Simulation summary

PET-MAD-S 1.6+D3(BJ) (machine-learned potential) gives C10H4Cl2N2S [P-1] (at 1.5 GPa) a mean atomic volume of 11.4 Å³/atom. As measured, C10H4Cl2N2S (P-1) at ambient pressure has a volume of 13.25 Å³/atom (299 K, diffraction).
TM predicts that GaNi2Co [P4/mmm] (-3% biaxial strain in the (001) plane) has a mean atomic volume of 10.9 Å³/atom.
DFT (PBEsol) predicts that In4Cu2Ag [R-3m] has a mean atomic volume of 20.3 Å³/atom.
hybrid DFT (HSE06) predicts that Na2Cs4SbP [P-6m2] has a mean atomic volume of 42.8 Å³/atom.
hybrid DFT (HSE06) predicts that Rb2PbSn2Se4 [C2/m] has a mean atomic volume of 33.3 Å³/atom.
DFT (r2SCAN) gives CuAg5O2Te [P4/mmm] (remark: doubtful: it relaxed to a cell whose proportions differ from the given one's by over 8%) a mean atomic volume of 19.7 Å³/atom.
DFT (PBEsol) predicts that SnNd2LaO [P4/mmm] (-1% biaxial strain in the (001) plane) has a mean atomic volume of 23.2 Å³/atom.
PET-OMat-S (machine-learned potential) gives Pb2Ge2SSe3 [Cmmm] a mean atomic volume of 26.1 Å³/atom.
PET-MAD-S 1.6 (machine-learned potential) gives Tl-2212 (Tl2Cu2CaBa2O8) (at 16 GPa) a mean atomic volume of 13.0 Å³/atom. Measurements on Tl2Cu2CaBa2O8 (I4/mmm) at ambient pressure find a volume of 14.52 Å³/atom (diffraction).
DFT (PBEsol) predicts that Hg2Cd2MgTe5 [I-4m2] (+2% uniaxial strain along [001]) has a mean atomic volume of 34.5 Å³/atom.
rev-vdW-DF2 gives zinc-blende magnesium telluride a mean atomic volume of 33.9 Å³/atom. In the lab, MgTe (P63mc) shows a volume of 32.42 Å³/atom (diffraction).
DFT (PBEsol) gives V2WSi6 [C222] (-2% uniaxial strain along [001]) a mean atomic volume of 12.6 Å³/atom.
DFT (LDA) gives NbV2TiO8 [P2/m] (at 5 GPa) a mean atomic volume of 9.9 Å³/atom.
MACE-MPA-0 (machine-learned potential) gives MoPt5 [P-62m] a mean atomic volume of 15.6 Å³/atom.
DFT (r2SCAN) predicts that In7P6Sb [R3m] has a mean atomic volume of 27.0 Å³/atom.
DFT (PBEsol) predicts that NiMnS2 [R-3m] has a mean atomic volume of 14.4 Å³/atom.
DFT (r2SCAN) predicts that In7As5Sb2 [R3m] has a mean atomic volume of 30.4 Å³/atom.
HISS gives Ni3Ga [I4/mmm] a mean atomic volume of 10.9 Å³/atom.
HSE12s+SOC gives Ba4AsO6 [R-3c] a mean atomic volume of 17.8 Å³/atom.
DFT (r2SCAN) predicts that Ga4InN5 [Cm] (at 3 GPa) has a mean atomic volume of 12.0 Å³/atom.
hybrid DFT (HSE06) gives PbO2 (lead dioxide) [I4_1/amd] (+2% biaxial strain in the (100) plane) a mean atomic volume of 16.1 Å³/atom. As measured, unstrained PbO2 (P42/mnm) has a volume of 13.88 Å³/atom (diffraction).
DFT (PBEsol) predicts that Sc4AsTe2Se [I4/mmm] has a mean atomic volume of 22.4 Å³/atom.
DFT (r2SCAN) predicts that PtNi3Cu3Al [R3m] has a mean atomic volume of 11.8 Å³/atom.
BLYP gives Hg3SnS4 [P-43m] a mean atomic volume of 30.7 Å³/atom.